First-principles data

Formula	Symmetry	System	Functional	Remark	Result	experiment
Al₃NP₂	P3m1	+1.5% biaxial strain in the (0001) plane	PBE	-	cell parameter a 3.689 Å; unit-cell edge length c 8.949 Å; crystallographic density D_x 2.470 g/cm3; avg. NN distance r_NN 2.156 Å; distance from phosphorus to the closest atom in its first coordination shell 2.311 Å; first-shell P bond distance (max.) 2.366 Å	-
TiMnMoO₇	P1̄	-	PBE+U	-	net magnetic moment μ 0.30 μB per atom	-
Sn2AsF	Pmn21	-	optB88-vdW	doubtful; without LO-TO splitting	maximum zone-center phonon frequency (no LO-TO splitting) 225 cm⁻¹	-
InGa	R3̄m	-	rSCAN	-	mean Fermi speed 14.79 10⁵ m/s	-
Mn₃Ag₂Cu₅	P4/mmm	-	PBEsol	doubtful	crystallographic density D_x 8.780 g/cm3	-
Zn₄S₂SeTe	Pmm2	-	PBEsol	-	lowest Γ-point phonon frequency excluding acoustic modes (imaginary reported as negative) 52.03 cm⁻¹	-
Ni₆SbS₂	I4mm	-	PBEsol	-	volume 12.9 Å3/atom	-
hexagonal diamond Si	-	+1% biaxial strain in the (10-10) plane	SCC-DFTB (tight binding)	without LO-TO splitting	maximum zone-center phonon frequency (no LO-TO splitting) 505 cm⁻¹	unstrained Si (4-layer polytype, P63/mmc): highest zone-centre phonon = 516 cm⁻¹ (powder, Raman at room temperature)
Laves phase RbBi₂	-	-	revPBE+D3(BJ)	-	computed VBM–CBM gap 0.00 eV	band gap = 0 eV (a metal, no gap)
CoCuAl5	Cm	-1.2% uniaxial strain along [010]	MACE-MPA-0 (machine-learned potential)	-	volume 14.2 Å3/atom	-
ScInAl₂N₄	Pm	+1.5% biaxial strain in the (100) plane	PBEsol	-	cell parameter a 5.043 Å; unit cell dimension b 3.341 Å; unit-cell edge length c 5.963 Å; crystallographic density D_x 4.459 g/cm3; avg. NN distance r_NN 1.955 Å; distance from scandium to the closest atom in its first coordination shell 2.077 Å	-
Sc₂HfSiO₇	Cm	on the lattice of Sc2TiSiO7	PBE	-	avg. NN distance r_NN 1.811 Å; Hf-site bond length averaged over the 4 nearest neighbours 1.944 Å	-
MoOs2Al	Fm-3m	-	LDA	-	heat of formation -0.12 eV atom⁻¹	-
AuInS₂	P3m1	-	PBE+D3(BJ)	-	density of electronic states g(E) within roughly 0.2 eV on either side of the Fermi level 0.176 states/eV per atom; mean Fermi speed 3.643 10⁵ m/s	-
MnVP2	P-3m1	-	SevenNet-0 (machine-learned potential)	doubtful: it relaxed to a cell whose proportions differ from the given one's by over 8%	C44 120.0 GPa; VRH Poisson's ratio 0.310; polycrystalline longitudinal elastic wave velocity v_l 6.399 km/s; transverse wave speed c_T in a polycrystalline solid 3.358 km/s; Debye temperature Θ_D from the average sound velocity 482.9 K	-
ZrMoN₂	P6̄m2	-0.5% biaxial strain in the (0001) plane	PBEsol	-	cell parameter a 2.964 Å; unit-cell edge length c 5.610 Å; crystallographic density D_x 8.374 g/cm3; avg. NN distance r_NN 2.174 Å; distance from zirconium to the closest atom in its first coordination shell 2.296 Å; first-shell Zr bond distance (max.) 2.296 Å	-